Computed values

compound, space group, system, method, remark, result, measured
Mg3SSeTe(11-20), P3m1, 6.4 Å thick, PBEsol, -, surface energy γ 0.45 J m⁻², -
LiNiCdIn(110), F-43m, 4.5 Å thick, PW91, -, D(E) averaged from about 0.2 eV below to about 0.2 eV above EF 0.638 states/eV per atom, -
TiW2, Cmmm, "neutral antisite W on the Ti sublattice (W_Ti), cell size N_atoms = 36", PBE, -, D(E) averaged from about 0.4 eV below to about 0.4 eV above EF 0.875 states/eV per atom, -
SnGeNBr, -, 2D sheet, HSEsol, -, conduction band minimum below the vacuum level 4.42 eV, -
cristobalite-like GeSe2, I-42d, "(110) surface, 8.2 Å film", r2SCAN, -, ionization potential (IP) 6.31 eV, -
ordered Ta0.25Nb0.75O2, Cmmm, "Cl atom occupying an O lattice site (Cl_O) (site 2 of 3), 1 in every 16 substituted", PBE, -, D(E) averaged from about 0.4 eV below to about 0.4 eV above EF 0.356 states/eV per atom, -
α-silver(II) fluoride, -, -, r²SCAN+D3(BJ), -, D(E) averaged from about 0.4 eV below to about 0.4 eV above EF 0.523 states/eV per atom, -
CuPt-ordered Ga2AsSb, R3m, -, LDA, doubtful: it includes the strain energy of another functional's geometry, E_f -0.18 eV per atom, -
InGaSb2, Cm, "Se substituting for Sb (next to 1 Ga and 3 In), under +2% of biaxial strain in the (11-20) plane ({110} on the underlying cubic axes), 1 in 18", PBEsol, -, substitution energy E_sub -0.36 eV, -
M'-LuTaO4, P2/c, -, PBEsol, -, lattice parameter a 5.057 Å; b lattice parameter 5.386 Å; c-axis lattice parameter 5.231 Å; volumetric mass density 9.850 g/cm^3; average nearest-neighbor distance 1.971 Å; lattice parameter β (conventional cell) 96.40 °, "a = 5.237, b = 5.424, c = 5.058 Å (M'-type fergusonite, P2/a, ceramic, P2/a setting, powder XRD, on the paper's own axes); LuTaO4 (phase not stated): density = 9.75 g/cm³"
Ta2NbWAl12, Pmmm, "neutral antisite W on the Ta sublattice (W_Ta), 32-atom simulation cell, with respect to the elemental phases", PBEsol, -, defect formation energy 0.90 eV, -
Ga3P2As, Cm, "Hg atom occupying a Ga lattice site (Hg_Ga) (site 6 of 6), with 8.33% mercury", PBE, -, lattice parameter a 13.17 Å; b lattice parameter 3.944 Å; c-axis lattice parameter 11.31 Å; average distance from the dopant site to its 4 nearest neighbors 2.536 Å; ΔV_atom/V_atom 1.569 %, -
SnGe4C, P3m1, -, r2SCAN, -, D(E) averaged from about 0.2 eV below to about 0.2 eV above EF 0.163 states/eV per atom, -
GeO2, Pa-3, "(001) surface, 9.5 Å film", LDA, -, calculated band-gap energy 1.82 eV, "bulk GeO2 (rutile, P42/mnm): band gap = 4.6 eV (single crystal, spectroscopic ellipsometry)"
YTaSe6, Pm, -, PBE+D3(BJ), -, cell volume per atom 22.8 Å³/atom, -
Sc3CuRu2, P-3m1, -, PET-MAD-S 1.6 (machine-learned potential), -, vt (polycrystal) 2.665 km/s; ΘD (elastic) 349.9 K, -
W4S7Te, P3m1, "Cl substituting for S (site 2 of 7), 1 in 21", PBE, doubtful, cell spin magnetic moment 0.360 Bohr magnetons; maximum atom-resolved spin moment 0.080 Bohr magnetons, -
MnCoPdNi(110), Pmm2, 4.3 Å thick, PBE, -, surface energy γ 1.61 J m⁻², -
ordered Al0.25Ga0.75P, P-43m, -, r2SCAN, -, lattice parameter a 5.459 Å, -
Cu, Fm-3m, "(111) surface, 12.6 Å film", PBEsol, -, E_vac − EF 4.89 eV, "work function = 4.94 eV (single crystal, (111) face, clean surface)"
HfTi2N3, P-3m1, -, PBEsol, -, D(E) averaged from about 0.2 eV below to about 0.2 eV above EF 0.346 states/eV per atom; modulus of rigidity (Hill average) 185.1 GPa; E_Hill 456.5 GPa; elastic tensor component C11 516.7 GPa; elastic tensor component C12 141.7 GPa; elastic tensor component C13 190.6 GPa, -
β-zirconium nitride chloride, -, "2D sheet, thickness of 2 layers", r²SCAN+rVV10, -, conduction band minimum below the vacuum level 4.74 eV, -
K2Au3, -, "(100) film, about 7 Å thick, with Ni for the outermost Au", PBEsol, -, total magnetic moment per atom 0.29 μ_B/atom, -
titanium nitride(001), -, 16.8 Å thick, PBE, -, E_vac − EF 2.86 eV, TiN (Fm-3m): work function = 3.74 eV